First-principles data

compound & symmetry & case & method & remark & result & lab value \\
\hline
AlSb & Pa-3 & - & r2SCAN+D3(BJ) & - & average volume per atom 27 Å³/atom & AlSb (F-43m): volume = 28.86 Å³/atom (diffraction) \\
Cu$_{2}$MgO$_{3}$ & No. 36 & - & DFT-PBEsol & - & formation energy -1.2 eV per atom & - \\
Al$_{4}$CuIrRu$_{2}$ & No. 47 & +2.25% (100) biaxial strain, out-of-plane dimension fixed & DFT-PBE & - & computed band gap 0.0 eV & - \\
InBPSb & No. 25 & - & DFT (LDA) & - & formation energy 0.2 eV per atom & - \\
Ca2Y2CSb2 & P-6m2 & - & DFT-r2SCAN & doubtful: the gap is so narrow that the bands may be crossed or inverted & computed minimum direct band gap 0.129 eV & - \\
α-Ga$_{2}$O$_{3}$ & - & (0001) biaxial strain, ε = +2.4% & DFT-PBEsol & - & wavenumber of the lowest-lying optical phonon at the Brillouin zone centre (negative if imaginary) 145.4 cm⁻¹; relative permittivity ε$_{r}$ (electronic contribution, averaged over directions) 4.624; directionally averaged long-wavelength refractive index 2.150; double refraction (n$_{e}$ − n$_{o}$) -0.058 & Ga2O3 (R-3c): refractive index = 2.01 (film, 269 nm, at 633 nm, spectroscopic ellipsometry); unstrained Ga2O3 (α, corundum, R-3c): electronic permittivity = 3.69 \\
InScN$_{2}$ & No. 166 & - & DFT-PBE & - & average volume per atom 12 Å³/atom & - \\
CrMoN2 & R-3m & - & DFT-PBEsol & not the ground state; doubtful: it includes the strain energy of another functional's geometry & formation energy -0.5 eV per atom & - \\
AlGa5P6 & Cm & - & DFT-PBE & - & average volume per atom 21 Å³/atom & - \\
NbZrBaKO$_{6}$ & No. 216 & +1.6% (001) biaxial strain, out-of-plane dimension fixed & DFT-PBEsol & without LO-TO splitting & top zone-centre optical mode 798 cm⁻¹ & - \\
Ge$_{3}$Sn$_{3}$Si$_{2}$ & No. 8 & at p = 1.5 GPa & DFT-PBE & - & average volume per atom 28 Å³/atom & - \\
cinnabar-type HgSe & P3221 & - & PBE+D3(BJ) & - & isotropic shear modulus μ (Hill approximation) 14.68 GPa; polycrystalline Young's modulus (Hill) 37.79 GPa; elastic constant C$_{11}$ 45.87 GPa; elastic constant C$_{12}$ 14.08 GPa; elastic constant C$_{13}$ 23.91 GPa & HgSe (F-43m): shear modulus = 14.8 GPa (isotropic average of measured elastic constants) \\
HfSnPb$_{2}$O$_{6}$ & No. 99 & - & DFT-PBE & - & hole eff. mass (directional harmonic avg.) 0.694 m_0 & - \\
Si$_{2}$GeSn & No. 160 & +1.6% [1$\bar{1}$00] uniaxial strain & GFN1-xTB (tight binding) & without LO-TO splitting & top zone-centre optical mode 378 cm⁻¹ & - \\
HfSi$_{7}$C$_{8}$ & No. 160 & - & DFT-PBE & - & formation energy -0.2 eV per atom & - \\
Cs4As3Cl3 & Cm & +2% biaxial strain in the (001) plane, other dimensions held & HSE06@PBE & - & computed band gap 1.0 eV & - \\
PbGe$_{2}$SiO$_{8}$ & No. 35 & - & DFT-PBEsol & - & wavenumber of the lowest-lying optical phonon at the Brillouin zone centre (negative if imaginary) 95.71 cm⁻¹ & - \\
RuCo$_{2}$O$_{4}$ & No. 74 & - & DFT-PBE & - & average volume per atom 10 Å³/atom & - \\
WP & P63mc & - & PW91 & - & density of states within about 0.2 eV of the Fermi energy 0.649 states/eV per atom; average v$_{F}$ 4.600 10⁵ m/s; E − E(WC-type) 514.8 meV per atom & - \\
CrHf$_{2}$N$_{3}$ & No. 187 & at p = 4 GPa & LAK & - & density of states within about 0.2 eV of the Fermi energy 0.412 states/eV per atom & - \\
AlIn$_{3}$Sb$_{4}$ & No. 160 & - & DFT-r2SCAN & doubtful: it includes the strain energy of another functional's geometry & formation energy -0.2 eV per atom & - \\
MgSnSb2 & R3m & - & DFT-r2SCAN & - & formation energy -0.2 eV per atom & - \\
MoWTa$_{2}$Se$_{8}$ & No. 156 & (0001) biaxial strain, ε = +3% & PBE+D3(BJ) & doubtful & density of states within about 0.4 eV of the Fermi energy 0.355 states/eV per atom & - \\
Pb$_{2}$GeS$_{3}$ & No. 164 & (0001) biaxial strain, ε = +1.2% & DFT-PBE & - & average volume per atom 25 Å³/atom & - \\